Computed values

bcc Ta (external pressure of 8 GPa) was studied in DFT-PBE, where its average volume per atom equals 17.5 Å³/atom. Experimentally, Ta (Im-3m) at ambient pressure has a volume of 18.06 Å³/atom (diffraction).
InLiO (P4/mmm, No. 123) was studied in DFT-PBEsol, where its average volume per atom equals 13.2 Å³/atom.
Ga2AsSb (P3m1, No. 156) was studied in DFT-PBE, where its average volume per atom equals 26.9 Å³/atom.
Within DFT-PBE, ZrGeN2 (P4/mmm, No. 123) is found to have an average volume per atom of 12.2 Å³/atom.
GaB2P3 (P3m1) was studied in DFT-PBE, where its average volume per atom equals 14.5 Å³/atom.
Fe5Ni (C2/m, No. 12) (uniaxial strain ∥ [010]: -1.2%) was studied in MEAM (force field), where its average volume per atom equals 11.7 Å³/atom.
Ge2Si3C3Sn2 (R3m, No. 160) was studied in SevenNet-0 (machine-learned potential), where its average volume per atom equals 16.5 Å³/atom.
Sn2CO6 (C222, No. 21) was studied in MACE-MPA-0+D3(BJ) (machine-learned potential) (remark: doubtful: it relaxed to a cell whose proportions differ from the given one's by over 8%), where its average volume per atom equals 16.5 Å³/atom.
Sr2SnTiO6 (Amm2, No. 38) was studied in MACE-MPA-0 (machine-learned potential), where its average volume per atom equals 13.2 Å³/atom.
Ag (Fm-3m, No. 225) was studied in DFT-PBEsol, where its average volume per atom equals 16.7 Å³/atom. When it is measured, the volume is 16.87 Å³/atom (diffraction).
Within PET-OMat-S (machine-learned potential), In4GaAlN6 (P3m1) is found to have an average volume per atom of 14.4 Å³/atom.
Within PET-OMat-S (machine-learned potential), Co3Cu3Cd2N2 (P-4m2, No. 115) is found to have an average volume per atom of 11.9 Å³/atom.
CdMg4O5 (I-4m2, No. 119) ((001) biaxial strain, ε = -1.6%) was studied in DFT-PBEsol, where its average volume per atom equals 12.6 Å³/atom.
Hf2ZrSiO8 (R3m, No. 160) was studied in DFT-PBE, where its average volume per atom equals 10.4 Å³/atom.
Within SevenNet-0 (machine-learned potential), SnSrHf2O6 (P4/mmm, No. 123) is found to have an average volume per atom of 14.2 Å³/atom.
Ta5NbN3 (Cm, No. 8) ((001) biaxial strain, ε = +1%) was studied in MACE-MPA-0 (machine-learned potential), where its average volume per atom equals 13.7 Å³/atom.